First-principles data

Q: What does r2SCAN+rVV10 give for AgTaSb2Te6 [P21/m]?
A: The cell volume per atom is 29.7 Å³/atom.

Q: What does r2SCAN+rVV10 give for BiGa3O6 [P-3] (spin-restricted)?
A: The cell volume per atom is 12.2 Å³/atom.

Q: What does r2SCAN give for FeAl4 [C2/m] (spin-restricted)?
A: The cell volume per atom is 14.8 Å³/atom.

Q: What does r2SCAN give for Ti2CuSn [P63/mmc]?
A: The cell volume per atom is 17.1 Å³/atom.

Q: What does r2SCAN+rVV10 give for Tl2HgCd3Te5 [Cm]?
A: The cell volume per atom is 34.1 Å³/atom.

Q: What does r2SCAN give for Fe7CoRh6 [R-3]?
A: The cell volume per atom is 13.1 Å³/atom.

Task: estimate the r2SCAN result for Os2Be17 [R-3m].
Answer: cell volume per atom 8.2 Å³/atom

Task: estimate the r2SCAN+U+rVV10 result for Ni2ZrRuCl12 [Pc].
Answer: cell volume per atom 23.1 Å³/atom

Q: What does r2SCAN give for BaCu3NbO5 [P-1]?
A: The cell volume per atom is 15.6 Å³/atom.

Task: estimate the r2SCAN result for MgInSi [Pnma].
Answer: cell volume per atom 21.2 Å³/atom

Task: estimate the r2SCAN result for TaSiN3 [P63/mmc].
Answer: cell volume per atom 10.2 Å³/atom

Q: What does r2SCAN+U+rVV10 give for SnVO2 [P1]?
A: The cell volume per atom is 14.7 Å³/atom.

Q: What does r2SCAN+rVV10 give for In4WO5 [P21/c]?
A: The cell volume per atom is 16.0 Å³/atom.

Task: estimate the r2SCAN result for LiMgPdSn-type MnFeCoSi.
Answer: cell volume per atom 10.8 Å³/atom

Q: What does r2SCAN+U give for Cu3HfO5 [P-1]?
A: The cell volume per atom is 10.8 Å³/atom.

Task: estimate the r2SCAN+rVV10 result for GaReI6 [P-1].
Answer: cell volume per atom 38.5 Å³/atom

Q: What does r2SCAN+rVV10 give for Cu2O(SeO3) [P213]?
A: The cell volume per atom is 12.4 Å³/atom.

Q: What does r2SCAN+rVV10 give for TiAs [Fm-3m]?
A: The cell volume per atom is 17.2 Å³/atom.

Q: What does r2SCAN+rVV10 give for HgReCl6 [R-3]?
A: The cell volume per atom is 23.4 Å³/atom.

Q: What does r2SCAN+rVV10 give for In8As7P [F-43m]?
A: The cell volume per atom is 27.8 Å³/atom.

Task: estimate the HSE06 result for ZnCo2O4 [Fd-3m] (spin-restricted).
Answer: cell volume per atom 9.3 Å³/atom

Task: estimate the r2SCAN+U result for HgNiO2 [P63/mmc].
Answer: cell volume per atom 12.9 Å³/atom

Task: estimate the r2SCAN result for NaZnBi6 [Amm2].
Answer: cell volume per atom 33.8 Å³/atom

Q: What does r2SCAN give for Sr3MoTe5 [P-62m]?
A: The cell volume per atom is 31.5 Å³/atom.

Task: estimate the r2SCAN+U result for Mn2FeWO6 [P1].
Answer: cell volume per atom 11.4 Å³/atom

Task: estimate the r2SCAN+rVV10 result for K3Ag3As2 [R-3m].
Answer: cell volume per atom 26.9 Å³/atom
Experimentally, it has a volume of 27.64 Å³/atom (diffraction).

Task: estimate the r2SCAN result for Nb6BiSb [Pm-3].
Answer: cell volume per atom 18.8 Å³/atom

Task: estimate the r2SCAN result for Zr9C [P-3m1].
Answer: cell volume per atom 21.7 Å³/atom

Task: estimate the r2SCAN result for Ti2Nb3C [C2].
Answer: cell volume per atom 15.5 Å³/atom

Q: What does r2SCAN+rVV10 give for PtSnO4(CO2) [Pmn21] (spin-restricted)?
A: The cell volume per atom is 12.0 Å³/atom.

Task: estimate the r2SCAN result for NiInC [P3].
Answer: cell volume per atom 14.1 Å³/atom

Q: What does r2SCAN give for AlRuO3 [C2/m]?
A: The cell volume per atom is 10.5 Å³/atom.